Simulation summary

Q: What does DFT (PBEsol) give for the (0001) surface of beta-DyAl3 (R-3m)?
A: The surface formation energy is 1.4 J/m2.

Q: What does DFT (r2SCAN) give for Y₅Si₂As₂ (Cmce)?
A: The elongation of the equilibrium morphology is 1.05, the degree of flatness of the equilibrium particle shape is 1.28, the Wulff area fraction of the main facet family is 31 %, the Wulff-averaged surface energy is 1.11 J/m2, the formation energy of a 5-nanometer particle is -1.010 eV/atom and the degree of sphericity of the equilibrium crystal habit is 0.92.

Task: estimate the DFT (r2SCAN) result for UTc₂Ni (I4/mmm).
Answer: average volume per atom 15 Å^3/atom

Q: What does hybrid DFT (HSE06) give for BaLaAgTe₃ (Pnma)?
A: The hole Fermi surface complexity factor (HSE06) is 0.9, the hole mass mh along the lowest-mass direction with the HSE06 hybrid functional is 0.43 m_e, the HSE06 hole effective mass along the heaviest direction is 0.70 m_e, the minimum vertical separation between the two highest valence bands near the VBM (HSE06) is 0.02 eV, the assured HSE06 complexity factor for holes is 0.9 and the assured HSE06 hole DOS effective mass is 0.53 m_e.

Task: estimate the r²SCAN+rVV10 result for CaPbO₂ (Pmmn).
Answer: separation between the STH level and the top of the valence band 0.89 eV and self-trapping energy of the hole polaron 0.143 eV

Q: What does r²SCAN+rVV10 give for Ag₂InGaTe₂Se₂ (C2)?
A: The hydrogenic donor ionization energy ED is 7.9 meV, the hydrogenic donor radius is 77.8 Å and the effective static dielectric constant seen by a point charge is 11.6.

Task: estimate the the study of a defect (r²SCAN+rVV10, against HSE06's band edges) result for interstitial Mg in As2O3 (P21).
Answer: defect formation energy for a midgap Fermi level, minimized over the allowed atomic chemical potentials 3.83 eV and midgap interstitial formation energy E_form relative to the elemental phase -0.64 eV

Q: What does DFT (r2SCAN) give for rock-salt ScS?
A: The B0 is 107 GPa.

Q: What does DFT (r2SCAN) give for the (0 0 1) face of Mg₈Hg₃PdS₁₂ (P1) (alternative slab cut)?
A: The surface formation energy is 0.5 J/m2.

Q: What does DFT (r2SCAN) give for Mg₄Nb₂O₉ (P3̄c1)?
A: The formation energy from the elements is -3.0 eV/atom.
In the lab, it shows a formation enthalpy of -4424 kJ/mol (powder, DSC heat of reaction of MgO with Nb2O5).

Task: estimate the DFT (r2SCAN) result for BaScCl5 (C2/c).
Answer: density 3.51 g/cm³ and cohesive energy Ec 4.37 eV/atom

Q: What does r²SCAN+rVV10 give for CaMg₂As₂ (P3̄m1)?
A: The B0 is 56 GPa.

Q: What does r²SCAN+rVV10 give for LaAlGe₂O₇ (P2₁/c)?
A: The formation energy from the elements is -2.7 eV/atom.

Task: estimate the r²SCAN+rVV10 result for AuPS4 (P-1).
Answer: B0 15 GPa

Q: What does DFT (r2SCAN) give for W₃Re (Fm3̄m)?
A: The net spin moment is 0.0 μB/atom.

Task: estimate the r²SCAN+rVV10 result for Nd₂CoSb₄ (P4̄m2) (remark: another defect is cheaper).
Answer: E_form of the lowest-energy stoichiometric antisite pair 2.56 eV

Task: estimate the r²SCAN+rVV10 result for Tb₃NS₃ (Pnma) (remark: 4f moments left out).
Answer: net spin moment 0.0 μB/atom

Q: What does a learned potential (on structures that it relaxed and DFT didn't) give for Ti3N (R-3c) (ion: Cu, by: interstitial, directions: 1)?
A: The MLIP migration barrier of interstitial Cu along the lowest-energy path is 1.97 eV.

Q: What does spin-polarised G₀W₀@r²SCAN give for SrNi2(AsO4)2 (R-3) (start: r²SCAN)?
A: The r²SCAN-based G₀W₀ offset of the lowest unoccupied d level above the conduction band edge is 0.56 eV.

Q: What does hybrid DFT (HSE06) give for La3YO6 (R-3)?
A: The computed smallest valence-to-conduction band separation at the same k-point is 5.40 eV, the density is 5.75 g/cm³ and the E_compound − E_competing phases is 1 meV/atom.

Task: estimate the DFT (r2SCAN) result for the (1 1 2) face of Ni₅Al₆ (Immm) (nonmagnetic calculation).
Answer: work function Φ 4.5 eV

Q: What does r²SCAN+rVV10 give for γ-In₂S₃ (P3̄m1)?
A: The formation energy from the elements is -0.7 eV/atom.
As measured, In2S3 (I41/amd) has a formation enthalpy of -360 kJ/mol (298 K, thermochemical tables).

Task: estimate the DFT (r2SCAN) result for Sr₂Rh₂Si (C2/c).
Answer: density 6.00 g/cm³, E_compound − E_competing phases 11 meV/atom, cohesive energy Ec 4.46 eV/atom and density of states at the Fermi energy 0.53 per eV per atom

Task: estimate the DFT (r2SCAN) result for the (111) surface of CsGaO2 (Fd-3m) (remark: perhaps lowered by a distortion).
Answer: surface formation energy 0.8 J/m2

Task: estimate the r²SCAN+rVV10 result for IrNb₉S₂₀ (P1̄).
Answer: modulus of rigidity 29 GPa and Young's modulus E 72 GPa

Task: estimate the DFT (r2SCAN) result for Ag₂MgGeO₄ (Pc).
Answer: net spin moment 0.0 μB/atom

Task: estimate the r²SCAN+rVV10 result for the (2 0 1) face of In₅Sn₂Bi₅ (C2/m).
Answer: surface formation energy 0.3 J/m2

Q: What does DFT (r2SCAN) give for Gd2S3-type Sc₂O₃ (Pnma)?
A: The density is 4.44 g/cm³, the E_compound − E_competing phases is 151 meV/atom and the cohesive energy Ec is 7.02 eV/atom.
In the lab, Sc2O3 (Ia-3) shows a cohesive energy of 7.07 eV per atom (heats of formation). In the lab, Sc2O3 (cubic, Ia-3) shows a density of 3.86 g/cm³ (293 K).

Q: What does DFT (r2SCAN) give for the (0 2 1) face of As₄S₄ (C2/c)?
A: The E_vac − E_VBM is 5.8 eV.

Q: What does DFT (r2SCAN) give for La₃GaC (Pm3̄m)?
A: The computed band gap is 0.0 eV.

Q: What does vdW-DF3-opt2 give for HgAl₂S₂ (R3̄m)?
A: The computed band gap is 1.0 eV.

Task: estimate the r²SCAN+rVV10 result for CuBe₂GaSe₄ (I4̄).
Answer: density 5.07 g/cm³, E_compound − E_competing phases 17 meV/atom and cohesive energy Ec 3.95 eV/atom